We ran SevenNet-0 (machine-learned potential) on the (100) hafnium oxide surface (space group P4_2/nmc) (9.0 Å thick film) and found that its surface energy is 1.36 J/m². When the (110) c-boron nitride surface (10.3 Å thick film) is calculated with HSE06@PBE, the computed band gap is 3.96 eV. In experiments on bulk BN (zinc blende, F-43m), the band gap is 6.36 eV (8 K, luminescence excitation spectroscopy). When a sheet of β-lead(II) oxide (2 monolayers) is calculated with PBE+D3(BJ), the electron affinity is 2.32 eV. When the (11-20) ZrMoN2 surface (space group P-6m2) (4.5 Å thick film) is calculated with DFT-LDA (remark: doubtful: it includes the strain energy of another functional's geometry), the surface energy is 2.12 J/m². When zinc telluride is calculated with GGA-PBE (remark: doubtful), the static permittivity is 12.2. As measured, it has a static permittivity of 10.4 (zincblende). We ran DFT-LDA on Cd2AlGa3Se8 (space group C2) and found that its hole mass (harmonic mean over directions) is 0.325 m_e. When a sheet of BiSb3SeTe5 (space group Cm) (1-layer slab) is calculated with PBE+D3(BJ), the cleavage energy is 0.45 J/m². When the (11-20) MgCdZnO3 surface (space group P3m1) (9.4 Å thick film) is calculated with HSE06@PBE, the computed smallest direct gap is 2.203 eV. We ran GGA-PBEsol on a neutral germanium monovacancy (site 4 of 4) in SiGe (space group P1) (Si-rich limit, 32-atom supercell) and found that its defect formation energy is 2.88 eV. When TiNbGe4 (space group Amm2) is calculated with MACE-MPA-0 (machine-learned potential), the volume is 16.3 Å³ per atom. We ran GGA-PBEsol on the (11-20) CdGePAs surface (space group R3m) (6.2 Å thick film) and found that its surface energy is 0.54 J/m². When zirconium silicate (space group I4_1/amd) is calculated with GGA-PBE (remark: doubtful: it includes the strain energy of another functional's geometry), the energy of formation is -3.09 eV per atom. In the lab, it shows a formation enthalpy of -3.5138 eV/atom (zircon, 298 K). We ran GGA-PBEsol on the (11-20) Ag2CuIn surface (space group P3m1) (8.9 Å thick film) and found that its mean distance to the nearest neighbour is 2.609 Å, its distance between the film's outermost nuclei is 8.280 Å and its shortest distance between two atoms is 2.406 Å. We ran GGA-PBEsol on InAlS3 (space group R3c) and found that its hole mass (harmonic mean over directions) is 0.650 m_e, its shear modulus (Hill average) is 39.61 GPa, its Young's modulus (Hill average) is 103.5 GPa, its elastic constant C11 is 155.0 GPa and its elastic constant C12 is 73.15 GPa. When a substitutional gold impurity at the platinum site in Mo6PtAl (space group Pm-3) (sublattice concentration 1/4) is calculated with PET-OMat-S (machine-learned potential), the substitution energy is 1.42 eV. When HfZr2TiS8 (space group Amm2) is calculated with MACE-MPA-0+D3(BJ) (machine-learned potential), the volume is 22.2 Å³ per atom. We ran SCAN on the (11-20) Cd2SeTe surface (space group P3m1) (6.7 Å thick film) (remark: doubtful: it includes the strain energy of another functional's geometry) and found that its surface energy is 0.28 J/m². We ran vdW-DF-cx on TeSe5 (space group C2) (remark: doubtful: it relaxed to a cell whose proportions differ from the given one's by over 8%) and found that its energy of mixing from Te and Se in the P3121 structure is -3.972 meV/atom. We ran MACE-MPA-0 (machine-learned potential) on the (001) cobalt(II) fluoride surface (space group P4_2/mnm) (4.8 Å thick film) and found that its surface energy is 0.74 J/m². We ran GGA-PBEsol on the (001) surface of Si (space group C2/m) (20.4 Å film, hydrogen-capped) and found that its ionization potential is 4.63 eV. When the (100) GaAlN2 surface (space group Pmn2_1) (9.5 Å thick film) is calculated with DFT-LDA, the electron affinity is 3.86 eV. When a substitutional zinc impurity at the gallium site in gallium antimonide (sublattice concentration 1/16) is calculated with r2SCAN meta-GGA, the lattice constant a is 6.122 Å, the mean distance from the doped site to its 4 nearest neighbours is 2.616 Å and the change in volume per atom is -0.386 %. When AgCuAl2 (space group P-6m2) is calculated with SevenNet-0 (machine-learned potential), the volume is 15.6 Å³ per atom. When LuZrPt2Au2 (space group Cm) is calculated with SevenNet-l3i5 (machine-learned potential) (remark: doubtful: the cell and its end members may not have kept one structure), the energy of mixing from LuZrAu4 and LuZrPt4 in the C2/m structure is -65.56 meV/atom. When the (11-20) surface of In5As2Sb3 (space group R3m) (4.5 Å film) is calculated with r2SCAN meta-GGA, the mean distance to the nearest neighbour is 2.695 Å, the distance between the film's outermost nuclei is 3.096 Å and the shortest distance between two atoms is 2.592 Å. When a neutral Cl vacancy (site 2 of 2) in Cs2PtCl3F3 (space group Fmm2) (36-atom cell, from the pure elements) is calculated with r2SCAN meta-GGA, the defect formation energy is 2.07 eV. When the (110) Sc4AlN5 surface (space group I4/mmm) (4.4 Å thick film) is calculated with GGA-PBEsol, the ionization potential is 3.47 eV. We ran GGA-PBE on Ru substituting for Ni in Co3NiSi8 (space group Pm-3m) (1 in 4) (remark: doubtful) and found that its substitution energy is 0.66 eV. We ran r2SCAN meta-GGA on O substituting for F (site 5 of 5) in NaCoZr2F11 (space group C2/m) (9.09% O) and found that its net spin moment of the cell is 4 μB and its largest spin moment on one atom is 3.219 μB. When the (11-20) CdHgSTe surface (space group P3m1) (4.5 Å thick film) is calculated with GGA-PBEsol (remark: doubtful: it includes the strain energy of another functional's geometry), the surface energy is 0.15 J/m². When Au2AgSn (space group P-6m2) is calculated with DFT-LDA (remark: without LO-TO splitting), the top optical phonon is 180 cm⁻¹. When a neutral scandium monovacancy (site 2 of 3) in YSc3InN5 (space group Cm) (30-atom supercell) is calculated with GGA-PBEsol, the mean outward shift of the defect site's first shell of neighbours is 0.183 Å and the largest shift of a host atom is 0.243 Å.